r2SCAN0 predicts that stephanite (Ag$_{5}$S$_{4}$Sb) has a calculated bandgap of 2.52 eV. In experiments on Ag5S4Sb (Cmc21), the band gap is 1.62 eV (stephanite, powder, diffuse reflectance spectroscopy).
rev-vdW-DF2 gives cubic Laves phase Co$_{2}$Hf a heat of formation of -0.39 eV per atom. As measured, Co2Hf (Fd-3m) has a formation enthalpy of -118 kJ/mol, or -0.408 eV per atom (by direct synthesis calorimetry).
G₀W₀@PBE predicts that tetragonal CaO$_{4}$W (r²SCAN-relaxed geometry) has a calculated E$_{g}$^dir of 6.33 eV.
B3LYP gives A15 Cr$_{3}$Si a cell volume per atom of 14.8 Å^3/atom. When it is measured, the volume is 11.81 Å³/atom (diffraction).
rVV10 gives orthorhombic CaO$_{3}$Sn a cell volume per atom of 12.9 Å^3/atom. As measured, it has a volume of 12.42 Å³/atom (diffraction).
r2SCAN meta-GGA gives tetragonal C$_{2}$La (I4/mmm) a cell volume per atom of 17.1 Å^3/atom. Measurements on it find a volume of 16.95 Å³/atom (diffraction).
DFT (PBE) predicts that orthorhombic O$_{21}$Se$_{6}$Sr$_{4}$V$_{2}$ (Fdd2) has a heat of formation of -1.78 eV per atom.
DFT (PBEsol) predicts that spinel Ni$_{3}$S$_{4}$ has a cell volume per atom of 14.4 Å^3/atom. As measured, it has a volume of 15.10 Å³/atom (diffraction).
HSE06 hybrid DFT predicts that tetragonal AuSi$_{3}$Sr (I4mm) has a cell volume per atom of 19.4 Å^3/atom.
AM05 predicts that orthorhombic Cs$_{2}$Ge$_{3}$MgSe$_{8}$ (P2$_{1}$2$_{1}$2$_{1}$) has a calculated E$_{g}$^dir of 1.67 eV. As measured, it has a band gap of 2.04 eV (orthorhombic).
r2SCANh gives LaRhO3 (Pnma) a calculated E$_{g}$^dir of 1.73 eV. In the lab, it shows a band gap of 1.35 eV.
revPBE+D3 predicts that Fe3P (I-4) has a magnetization M of 1.34 μ_B/atom. In experiments on it, the saturation moment per atom is 1.38 μB.
DFT (PBEsol) gives rock-salt LaSe a heat of formation of -2.03 eV per atom. Measurements on it find a formation enthalpy of -398.5 kJ/mol, or -2.0651 eV/atom (298 K).
r2SCANh gives orthorhombic GdPt (Pnma) a heat of formation of -1.30 eV per atom. Measurements on it find a formation enthalpy of -218.6 kJ/mol (powder, direct synthesis calorimetry).
PBE+U gives orthorhombic BaF$_{4}$Mn (Cmc2$_{1}$) an orientation-averaged shear modulus G of 20.9 GPa, an isotropic modulus of elasticity E of 55.3 GPa, a Poisson coefficient ν in the isotropic approximation of 0.322, an elastic stiffness coefficient c$_{11}$ of 121 GPa, an elastic stiffness coefficient c$_{12}$ of 32.8 GPa and an elastic stiffness coefficient c$_{13}$ of 51.7 GPa.
PBE+D3 gives monoclinic BaS$_{2}$Sn (P2$_{1}$/c) a heat of formation of -1.39 eV per atom.